DFT results

formula, symmetry, functional, V/N [Å^3/atom], expt.
Bi2CdS3Cl2, #12, r2SCAN, 24.8, -
KPO3, Pnma, r2SCAN, 16.1, volume = 17.11 Å³/atom (diffraction)
ZrSn6F16, #15, r2SCAN+rVV10, 16.7, -
CaZnN, #129, PBEsol, 15.2, -
LiTiPt2, #139, r2SCAN, 14.2, -
RhIrCuSn, #216, PBEsol, 14.5, -
Mn2SbTe, #187, r2SCAN, 23.4, -
AsTeI, #156, r2SCAN+rVV10, 31.9, -
ordered Na0.5Li0.5YO2, #5, PBEsol, 13.0, -
Sr2BeTiO5, #74, r2SCAN, 11.8, -
RbGeCl3, #11, r2SCAN, 31.2, volume = 30.86 Å³/atom (diffraction)
Ta2Re, #164, r2SCAN, 16.7, -
K2O2, #64, r2SCAN+rVV10, 18.4, volume = 19.10 Å³/atom (diffraction)
KMoO2N, Pbcm, r2SCAN+rVV10, 16.6, -
NaSn2Bi2, #166, r2SCAN+rVV10, 31.7, -
V6ReGa, #200, r2SCAN, 13.5, -
Y3MgN, #221, PBE, 23.2, -
ThPa3Co4Sn4, #215, r2SCAN, 21.7, -
Tl17O7Br3, #194, r2SCAN+rVV10, 24.6, -
Lu2TcAg, #123, r2SCAN, 20.4, -
Ga6PbSi4, #167, r2SCAN, 19.0, -
Li3SrAlTe4, #62, r2SCAN, 30.3, -
Ga3AsS2, #156, r2SCAN, 22.7, -
hexagonal Y(OH)3, P63/m, r2SCAN, 8.6, volume = 8.59 Å³/atom (diffraction)